PBE predicts that trigonal LuLaO2S (P3m1, no. 156) ((0001) plane strained biaxially by -0.75%) has a mean atomic volume of 21.8 Å^3/atom. PBE predicts that SiGe5N8 (Pm) (-0.8% biaxial strain in the (001) plane) (remark: doubtful) has a m_h* (harmonic average over directions) of 5.470 m₀. LAK gives monoclinic Al6C5 (C2/m, no. 12) (remark: doubtful: it includes the strain energy of another functional's geometry) a formation energy of 0.25 eV atom⁻¹. PET-MAD-S 1.6 (machine-learned potential) predicts that trigonal Hg6S5Se (P3m1, no. 156) has a lowest zone-center optical phonon frequency (negative if imaginary) of 15.96 cm-1. PBEsol predicts that stishovite (SiO2) (P42/mnm) (at 4 GPa) (remark: doubtful) has a relative enthalpy ΔH vs. the P41212 polymorph of -65.29 meV/atom. r2SCAN predicts that tetragonal Ga2AlYN4 (I-4, no. 82) has an electron band mass of 0.26 m₀. PET-OMAD-S (machine-learned potential) predicts that trigonal AlGaN2 (P3m1, no. 156) (remark: without LO-TO splitting) has a top zone-centre optical mode of 692 cm-1. PBEsol predicts that trigonal Hg2SSe (P3m1, no. 156) ((0001) plane strained biaxially by +1%) has a strain energy of 1.428 meV/atom and an average in-plane stress (tensile positive) of 0.868 GPa. SevenNet-l3i5 (machine-learned potential) predicts that monoclinic TaTiGeSi3 (C2, no. 5) (remark: without LO-TO splitting) has a top zone-centre optical mode of 413 cm-1. LDA gives tetragonal SnFeCu2Se4 (I-42m, no. 121) (remark: not the ground state) a magnetic moment per atom of 0.46 μ_B/atom. PBEsol predicts that a 2D form of ReSTe (remark: doubtful) has a density of states within about 0.2 eV of the Fermi energy of 0.744 states/eV per atom. PET-OMat-S (machine-learned potential) gives orthorhombic Zn3SeTe2 (C222, no. 21) a formation energy of -0.39 eV atom⁻¹. PBEsol predicts that hexagonal SnGe2 (P6/mmm, no. 191) has a mean atomic volume of 21.0 Å^3/atom. RPBE predicts that Li3Al2 (R-3m) (+1% biaxial strain in the (0001) plane) has a mean atomic volume of 16.9 Å^3/atom. LDA predicts that hexagonal NbFeS2Te2 (P-6m2, no. 187) has a density of states within about 0.2 eV of the Fermi energy of 1.022 states/eV per atom, a spin polarization around the Fermi energy of -7.34 % and a largest on-site spin moment of 1.019 μB. MACE-MPA-0 (machine-learned potential) gives rock salt HfN a mean atomic volume of 11.6 Å^3/atom. In the lab, it shows a volume of 11.53 Å³/atom (diffraction).